{"formula": "Pa₂Rh₆B", "sg": "P4/mmm", "xc": "DFT (r2SCAN)", "mean atomic volume [Å³ per atom]": 15.5}
{"formula": "BeMnVO₇", "sg": "P2₁", "xc": "DFT-PBE", "mean atomic volume [Å³ per atom]": 17.8}
{"formula": "Ti₂O₃(SO₄)", "sg": "Fdd2", "xc": "DFT (r2SCAN)", "mean atomic volume [Å³ per atom]": 18.0}
{"formula": "K3SrMgSbO6", "sg": "C2", "xc": "DFT (r2SCAN)", "mean atomic volume [Å³ per atom]": 14.8}
{"formula": "MgMn19O20", "sg": "C2/m", "xc": "r²SCAN+U", "mean atomic volume [Å³ per atom]": 10.9}
{"formula": "HfRuPt₂", "sg": "P4/mmm", "xc": "DFT (r2SCAN)", "mean atomic volume [Å³ per atom]": 15.6}
{"formula": "Fe3GeN4", "sg": "Pmn21", "xc": "DFT (r2SCAN)", "mean atomic volume [Å³ per atom]": 11.2}
{"formula": "LiBr", "sg": "R3̄", "xc": "DFT-PBE", "mean atomic volume [Å³ per atom]": 35.3, "lab value": "LiBr (Fm-3m): volume = 20.81 Å³/atom (diffraction)"}
{"formula": "Li₅CBr", "sg": "P6̄m2", "xc": "DFT (r2SCAN)", "mean atomic volume [Å³ per atom]": 13.9}
{"formula": "Nb₂O₂BrF₅", "sg": "P1", "xc": "r²SCAN+rVV10", "mean atomic volume [Å³ per atom]": 16.2}
{"formula": "Cs3RbI4", "sg": "Pm-3m", "xc": "r²SCAN+rVV10", "mean atomic volume [Å³ per atom]": 54.8}
{"formula": "KTl₅S₃", "sg": "Cm", "xc": "DFT (r2SCAN)", "mean atomic volume [Å³ per atom]": 31.1}
{"formula": "Mn₄O₇", "sg": "P1̄", "xc": "r²SCAN+U", "mean atomic volume [Å³ per atom]": 10.0}
{"formula": "LiBH₄", "sg": "Ama2", "xc": "r²SCAN+D4", "mean atomic volume [Å³ per atom]": 8.2}
{"formula": "Hf₃Se₂S₄", "sg": "C2/m", "xc": "r²SCAN+rVV10", "mean atomic volume [Å³ per atom]": 23.4}
{"formula": "NbMnH", "sg": "P4/nmm", "xc": "DFT (r2SCAN)", "mean atomic volume [Å³ per atom]": 12.1}